{"compound": "niobium(III) nitride", "space_group": "I41md", "method": "PET-OMAD-S (machine-learned potential)", "remark": "without LO-TO splitting", "ω_max(Γ) [cm^-1]": 530}
{"compound": "Ca2InSb", "space_group": "Amm2", "method": "PET-OMAD-S (machine-learned potential)", "remark": "without LO-TO splitting", "ω_max(Γ) [cm^-1]": 174}
{"compound": "indium monoantimonide", "system": "P = 2 GPa", "method": "PET-OMat-S+D3(BJ) (machine-learned potential)", "remark": "without LO-TO splitting", "ω_max(Γ) [cm^-1]": 182, "observed": "InSb (zinc blende, F-43m) at ambient pressure: highest zone-centre phonon = 180 cm⁻¹ (Raman spectroscopy)"}
{"compound": "PtRuNi2Si4", "space_group": "Pm", "method": "SevenNet-0 (machine-learned potential)", "remark": "without LO-TO splitting", "ω_max(Γ) [cm^-1]": 363}
{"compound": "tantalum monophosphide", "space_group": "Fm-3m", "method": "GGA-PBE", "remark": "without LO-TO splitting", "ω_max(Γ) [cm^-1]": 263, "observed": "TaP (I41md): highest zone-centre phonon = 411 cm⁻¹ (single crystal, Raman at room temperature)"}
{"compound": "4H-carborundum", "space_group": "P63mc", "system": "P = 2.5 GPa", "method": "PET-MAD-S 1.6 (machine-learned potential)", "remark": "without LO-TO splitting", "ω_max(Γ) [cm^-1]": 917, "observed": "SiC (3-layer polytype, F-43m) at ambient pressure: highest zone-centre phonon = 795 cm⁻¹ (Raman)"}
{"compound": "Ge3C", "space_group": "R3m", "method": "GGA-PBE", "remark": "without LO-TO splitting", "ω_max(Γ) [cm^-1]": 609}
{"compound": "cadmium metastannate", "space_group": "R32", "method": "GGA-PBEsol", "remark": "without LO-TO splitting", "ω_max(Γ) [cm^-1]": 612}
{"compound": "GaAl2P3", "space_group": "I-4m2", "system": "biaxial ε_∥ = -2%, (100) plane", "method": "GGA-PBEsol", "remark": "without LO-TO splitting", "ω_max(Γ) [cm^-1]": 457}
{"compound": "Al4P2AsSb", "space_group": "Cm", "method": "GFN1-xTB (tight binding)", "remark": "without LO-TO splitting", "ω_max(Γ) [cm^-1]": 415}
{"compound": "wurtzite boron nitride", "method": "PET-OMAD-S (machine-learned potential)", "remark": "without LO-TO splitting", "ω_max(Γ) [cm^-1]": 1131, "observed": "BN (hexagonal, AA' stacking, P63/mmc): highest zone-centre phonon = 1366 cm⁻¹ (Raman spectroscopy)"}
{"compound": "lutetium disilicate", "space_group": "C2/m", "system": "-2.4% [100] uniaxial strain", "method": "GGA-PBEsol", "remark": "without LO-TO splitting", "ω_max(Γ) [cm^-1]": 1124}